DFT results

According to TASK, HfCo2Ni2Al3 (P-4m2) (on the lattice of HfCo2Ni2Ga3) has a calculated band gap of 0.00 eV.
At the r2SCAN meta-GGA level, Ti4B2SnPb (P2/m) shows a density of 6.824 g/cm³, a mean distance to the nearest neighbour of 2.417 Å, a lattice constant a of 5.674 Å, a lattice constant b of 3.271 Å, a lattice constant c of 7.317 Å and a β of the conventional cell of 105.0 °.
At the DFT-LDA level, Ca2TeF2 (P-3m1) shows a shear modulus (Hill average) of 33.31 GPa, a Young's modulus (Hill average) of 84.45 GPa, an elastic constant C11 of 88.02 GPa, an elastic constant C12 of 34.15 GPa and an elastic constant C13 of 46.25 GPa.
According to DFT (PBEsol), A15 V3Au has a Poisson's ratio (Hill average) of 0.340, a longitudinal speed of sound in a polycrystal of 5.467 km/s, a transverse speed of sound in a polycrystal of 2.692 km/s and an elastic Debye temperature of 374.3 K.
According to r²SCAN+rVV10, TaCr2InB4 (tantalum chromium indium boride) (Pmmm) has a volume of 10.1 Å³ per atom.
According to SOGGA, RbKCuAs (P21/m) (remark: doubtful) has a hole mass (harmonic mean over directions) of 2.380 m_e.
According to r2SCAN meta-GGA, LaRuCoSi2 (lanthanum ruthenium cobalt silicide) (I-4m2) has a density of states within about 0.2 eV of the Fermi level of 0.506 states/eV per atom, a shear modulus (Hill average) of 83.73 GPa, a Young's modulus (Hill average) of 205.0 GPa, an elastic constant C11 of 264.2 GPa, an elastic constant C12 of 102.1 GPa and an elastic constant C13 of 77.02 GPa.
At the PET-OMAD-S (machine-learned potential) level, ScAgHfS4 (Imma) (-2% uniaxial strain along [010]) shows an energy relative to the unstrained cell of 1.605 meV/atom and a uniaxial stress, positive in tension of -1.234 GPa.
According to HSE06 hybrid DFT, CdHgZn2S4 (cadmium mercury zinc sulfide) (I-42m) (+1% uniaxial strain along [001]) has a calculated band gap of 2.01 eV.
At the rVV10 level, YGaI2Cl2 (P-1) (-1% biaxial strain in the (001) plane) (remark: doubtful) shows a mean electron effective mass of 1.17 electron masses.
According to r2SCAN meta-GGA, TiNi4 (R-3m) has a density of 8.153 g/cm³, a mean distance to the nearest neighbour of 2.478 Å, a lattice constant a of 2.543 Å, a lattice constant c of 30.83 Å and a mean distance from the Ti site to its 12 nearest neighbours of 2.579 Å.
At the HSE06 hybrid DFT level, Cd4Zn3S6Se (R3m) shows a lattice constant a of 4.034 Å, a lattice constant c of 70.13 Å, a density of 4.622 g/cm³ and a mean distance to the nearest neighbour of 2.446 Å.
At the r²SCAN-L level, Co2Zn2SnSi (cobalt zinc tin silicide) (Amm2) shows a calculated band gap of 0.00 eV.
At the r²SCAN+D3(BJ) level, Ta2O5 (ditantalum pentoxide) (P-1) (on the lattice of V2O5) shows a mean electron effective mass of 0.87 electron masses.
According to r²SCAN+rVV10, VSn4S6Se4 (P3m1) (remark: doubtful: it includes the strain energy of another functional's geometry) has a formation energy of -0.56 eV per atom.
At the PET-OMAD-S+D3(BJ) (machine-learned potential) level, tetragonal potassium metaniobate (+1% biaxial strain in the (110) plane) shows an energy relative to the unstrained cell of 2.009 meV/atom and a mean in-plane stress, positive in tension of 2.503 GPa.
According to rev-vdW-DF2, ordered PtS1.25Te0.75 (Pm) has a formation energy of -0.40 eV per atom.
According to DFT (PBEsol), B2PAs (I-42d) has a calculated band gap of 1.07 eV.
At the PET-OMAD-S (machine-learned potential) level, In4SnSb2Se (Fmm2) shows a volume of 33.5 Å³ per atom.
According to r2SCAN meta-GGA, Ti4Cr3C2N5 (R3m) (on the lattice of Hf4Cr3C2N5) has a net magnetic moment of 0.57 μB per atom.
At the DFT (PBEsol) level, WC-type zirconium monotelluride (+1.5% uniaxial strain along [1-100]) shows a volume of 23.6 Å³ per atom. Measurements on unstrained ZrTe (P-6m2) find a volume of 23.63 Å³/atom (diffraction).
At the DFT (PBEsol) level, intermetallic Y3PdIn5 (P-62m) shows a bulk modulus of 79 GPa.
At the DFT-LDA level, C2H4FNO (P-1) shows a volume of 7.7 Å³ per atom. Experiment gives it a volume of 9.67 Å³/atom (diffraction).
According to r2SCAN meta-GGA, Mg3MnO4 (magnesium manganese oxide) (Pmmm) (+1.6% biaxial strain in the (010) plane, other dimensions held) has a calculated band gap of 2.31 eV.
According to DFT (PBEsol), intermetallic TaIr2 (Fd-3m) has a formation energy of -0.21 eV per atom.
At the HSE06 hybrid DFT level, hexagonal C40 titanium disilicide (+2% biaxial strain in the (10-10) plane, other dimensions held) shows a calculated band gap of 0.00 eV. Experimentally, unstrained TiSi2 (Fddd) has a band gap of 0 eV (a metal, no gap).
According to GFN1-xTB (tight binding), Si2CN4 (Aea2) (-3% biaxial strain in the (010) plane) has a hole mass (harmonic mean over directions) of 2.663 m_e, an energy relative to the unstrained cell of 14.12 meV/atom and a mean in-plane stress, positive in tension of -5.261 GPa.
At the r²SCAN+rVV10 level, CH8N4O4Te (P-1) (+2% biaxial strain in the (100) plane) shows a volume of 9.3 Å³ per atom.
At the OFR2 level, intermetallic Sc5RhPd4 (P4/mmm) shows a density of states within about 0.2 eV of the Fermi level of 0.597 states/eV per atom.
According to MACE-MPA-0 (machine-learned potential), VIrCoGe (vanadium iridium cobalt germanide) (P4mm) has a volume of 13.1 Å³ per atom.
According to MACE-MPA-0 (machine-learned potential), intermetallic Ni3Pb4 (C2/m) has a shear modulus (Hill average) of 25.17 GPa, a Young's modulus (Hill average) of 67.37 GPa, a Poisson's ratio (Hill average) of 0.339, a longitudinal speed of sound in a polycrystal of 2.997 km/s, a transverse speed of sound in a polycrystal of 1.481 km/s and an elastic Debye temperature of 180.0 K.
According to PET-MAD-S 1.6 (machine-learned potential), intermetallic CdMg5 (P-62m) has a lowest optical phonon at the zone centre (negative if imaginary) of 93.05 cm⁻¹.